{"compound": "HfZr3S8", "space_group": "Cm", "method": "PET-OMAD-S+D3(BJ) (machine-learned potential)", "average volume per atom [Å³ per atom]": 20.7}
{"compound": "NbW2Se6", "space_group": "Cm", "method": "GFN1-xTB (tight binding)", "average volume per atom [Å³ per atom]": 18.1}
{"compound": "PtSn2Nb2S10", "space_group": "Cm", "method": "r2SCAN+rVV10", "average volume per atom [Å³ per atom]": 21.9}
{"compound": "Rb2NiBr4Cl2", "space_group": "I4/mmm", "method": "r2SCAN+rVV10", "average volume per atom [Å³ per atom]": 27.9}
{"compound": "Ru2RhCo3", "space_group": "P3m1", "method": "GGA-PBEsol", "average volume per atom [Å³ per atom]": 12.1}
{"compound": "Al4SnSiSe2", "space_group": "I-4", "method": "r2SCAN-L", "average volume per atom [Å³ per atom]": 25.0}
{"compound": "phosphorus pentabromide", "space_group": "Pbcm", "method": "GGA-PBEsol", "average volume per atom [Å³ per atom]": 36.3, "measured": "volume = 32.83 Å³/atom (diffraction)"}
{"compound": "LaBiO2I2", "space_group": "P4mm", "method": "HSE06+D3", "average volume per atom [Å³ per atom]": 25.9}
{"compound": "KMgSbCl6", "space_group": "P312", "method": "r2SCAN+D3(BJ)", "average volume per atom [Å³ per atom]": 28.7}
{"compound": "BaMg2O3", "space_group": "Immm", "method": "MACE-MPA-0 (machine-learned potential)", "average volume per atom [Å³ per atom]": 13.7}
{"compound": "SrLaAuSTe2", "space_group": "Cmcm", "method": "r2SCAN meta-GGA", "average volume per atom [Å³ per atom]": 29.4}
{"compound": "La4ZnAl2", "space_group": "R-3m", "method": "r2SCAN+SOC", "average volume per atom [Å³ per atom]": 30.5}
{"compound": "Zr2RuOsFe2Sn2", "space_group": "P-42m", "method": "HSE06 hybrid DFT", "average volume per atom [Å³ per atom]": 15.8}
{"compound": "PtCu", "space_group": "I41/amd", "method": "MEAM (force field)", "average volume per atom [Å³ per atom]": 13.6}
{"compound": "Y3LuSi4", "space_group": "Cm", "method": "HSE06 hybrid DFT", "average volume per atom [Å³ per atom]": 21.3}
{"compound": "Ag12In2Sn", "space_group": "I4/m", "method": "PET-OMat-S (machine-learned potential)", "average volume per atom [Å³ per atom]": 18.9}
{"compound": "InAl3P3As", "space_group": "Pm", "method": "MS2", "average volume per atom [Å³ per atom]": 22.3}
{"compound": "InAl4AsSbP3", "space_group": "Cm", "method": "GGA-PBEsol", "average volume per atom [Å³ per atom]": 23.4}
{"compound": "Ta12OsRu3", "space_group": "I4/mmm", "method": "GGA-PBEsol", "average volume per atom [Å³ per atom]": 16.6}
{"compound": "Cu4Zn2SiGeSe8", "space_group": "Amm2", "method": "r2SCAN meta-GGA", "average volume per atom [Å³ per atom]": 21.5}
{"compound": "Cs2CdTe2", "space_group": "Ibam", "method": "MACE-MPA-0+D3(BJ) (machine-learned potential)", "average volume per atom [Å³ per atom]": 44.6}
{"compound": "Cu4PdO8", "space_group": "F-43m", "method": "r2SCAN meta-GGA", "average volume per atom [Å³ per atom]": 11.1}
{"compound": "InAl3As4", "space_group": "Pmm2", "method": "GGA-PBEsol", "average volume per atom [Å³ per atom]": 24.1}
{"compound": "NaLiCaMgBr6", "space_group": "R3", "method": "PET-MAD-S 1.6 (machine-learned potential)", "average volume per atom [Å³ per atom]": 27.6}
{"compound": "Ta4NbW5", "space_group": "Cmmm", "method": "PET-MAD-S 1.6 (machine-learned potential)", "average volume per atom [Å³ per atom]": 16.9}
{"compound": "TiCo4Ni", "space_group": "F-43m", "method": "EAM (force field)", "average volume per atom [Å³ per atom]": 12.5}
{"compound": "Ag2SiSe3", "space_group": "P21/c", "method": "PET-OMat-S (machine-learned potential)", "average volume per atom [Å³ per atom]": 25.1}
{"compound": "Cu4AlGa3Se2Te6", "space_group": "P1", "method": "MACE-MPA-0 (machine-learned potential)", "average volume per atom [Å³ per atom]": 26.9}
{"compound": "rhombohedral neodymium oxyfluoride", "method": "PET-OMat-S+D3(BJ) (machine-learned potential)", "average volume per atom [Å³ per atom]": 14.9, "measured": "volume = 14.74 Å³/atom (diffraction)"}
{"compound": "strontium nitride hydride", "space_group": "P-3m1", "method": "PET-OMAD-S (machine-learned potential)", "average volume per atom [Å³ per atom]": 19.1}
{"compound": "Cs2CuAuI6", "space_group": "I4/mmm", "method": "HSE06 hybrid DFT", "average volume per atom [Å³ per atom]": 43.6}
{"compound": "BaSrAu6Ga4", "space_group": "P6/mmm", "method": "GGA-PBEsol", "average volume per atom [Å³ per atom]": 20.5}